{"compound": "HfTiS4 (hafnium titanium sulfide)", "space_group": "C2/c", "method": "r2SCAN+rVV10", "average volume per atom [Å³/atom]": 20.8}
{"compound": "hexagonal Na3Sb", "method": "PBEsol", "average volume per atom [Å³/atom]": 28.7, "measured": "volume 29.48 Å³/atom (diffraction)"}